Simulation summary

- cobalt aluminate (space group #62): r²SCAN+U+rVV10 shear modulus 84 GPa, tensile modulus 216 GPa; vs experiment: CoAl2O4 (Fd-3m): Young's modulus 285 GPa (ceramic, 298 K, extrapolated to zero porosity)
- Y2Po3 (space group #166): HSE06 theoretical electronic band gap 1.40 eV
- LiMgHf2B6 (space group #164): r2SCAN formation enthalpy -0.70 eV atom⁻¹
- Ac2NiPdIn (space group #26): r2SCAN magnetic moment per atom 0.00 μB/atom
- Na6O(SO4)2 (space group Fm-3m): PBEsol mean surface energy of the equilibrium morphology 0.24 J/m², proportion of the equilibrium particle surface occupied by the dominant facet type 100 %, flatness of the equilibrium crystal habit 1, crystal elongation from the Wulff construction 1, ECS sphericity 0.85, nanoparticle formation energy (size 5 nm) -1.755 eV atom⁻¹
- Nb6Sb3Te11 (space group #160): r²SCAN+rVV10 magnetic moment per atom 0.00 μB/atom
- Y2NiSi (space group #38): r2SCAN atomic volume 21.4 Å³ per atom
- Cu2Al2W3MoO16 (space group P1): derived from a search for surface states (r²SCAN) (remark: may differ on a face or cut of like energy; a learned potential puts a cut that couldn't be used 0.25 J/m² lower) surface band gap as a percentage of the bulk gap at the semi-local level 97 %
- sulvanite-type copper tantalum selenide: r2SCAN volumetric mass density 6.28 g/cm³, energy above the convex hull of competing phases -91 meV/atom, cohesive energy (E_coh) 4.31 eV atom⁻¹
- Be2SnSiP4 (space group #82): HSE06 theoretical direct band gap 1.89 eV
- ErCoSi (space group #62): r2SCAN bulk modulus K 108 GPa
- K2SnO2 (space group P-1), F on O's site: the study of a defect (r²SCAN, against HSE06's band edges, with one trapped carrier's self-interaction removed) defect formation energy at mid-gap under the most favorable growth conditions 1.03 eV
- Mg2ZnO3 (space group #71), (0 0 1) surface plane: r2SCAN VBM depth below vacuum (semi-local functional) 5.09 eV, electron affinity χ from a semilocal functional 1.46 eV
- Mn(SCN)2 (space group C2/m): r²SCAN+rVV10 atomic volume 17.4 Å³ per atom; vs experiment: volume 18.02 Å³/atom (2 K, diffraction)
- Zr5Cu16Zn3 (space group P-43m), (100) surface: r2SCAN surface energy σ 1.69 J/m²
- Sc6InGa (space group #225), (1 0 0) surface plane: r2SCAN surface energy σ 1.23 J/m²
- Ni4SiTe7 (space group P3m1): r2SCAN theoretical electronic band gap 0.00 eV
- Pd5AuGe (space group #123), boron interstitial (B_i): r2SCAN (remark: in a cell of 14 atoms) interstitial boron binding energy 0.26 eV, excess volume of the cell with one added B atom over the pristine cell 9.7 Å3
- IrPd12Pt12Cu7 (space group P4/mmm): r2SCAN formation enthalpy -0.08 eV atom⁻¹
- Ni2HfGa (space group #194), elements: metals: r2SCAN lowest E_f (antisite pair) 1.40 eV
- LuTh2SiC (space group #63): r2SCAN atomic volume 22.6 Å³ per atom
- Cu4Mg4NiO9 (space group C2/m), (60-1) surface: r2SCAN surface energy σ 0.83 J/m²
- orthorhombic indium tungstate: HSE06 theoretical direct band gap 6.25 eV, volumetric mass density 4.98 g/cm³, energy above the convex hull of competing phases -36 meV/atom
- LiRaBiTe3 (space group #63): r²SCAN+rVV10 atomic volume 33.9 Å³ per atom
- Sc2CoAl3 (space group #194): r2SCAN bulk modulus K 109 GPa
- RaNiC2 (space group #91): HSE06 theoretical electronic band gap 0.60 eV
- MgIr2S4 (space group #227): r2SCAN formation enthalpy -0.81 eV atom⁻¹
- Sr3Ga3Ge2SbO14 (space group P321): r2SCAN bulk modulus K 107 GPa
- GaAl3Sb4 (space group #31): r²SCAN+rVV10 theoretical electronic band gap 1.00 eV
- Ti12GeW2O32 (space group Fmmm): r²SCAN+rVV10 formation enthalpy -3.08 eV atom⁻¹
- MnTi7O16 (space group #10): r2SCAN max. atomic moment 2.49 μ_B, volume magnetization μ0M 0.00 T, E(lowest non-FM order) − E(FM) -3 meV per magnetic atom
- Na3Li4SrAg2Mg2Te8 (space group #12), neutral missing silver atom (v_Ag), Ag-rich: r2SCAN formation energy E_f 1.03 eV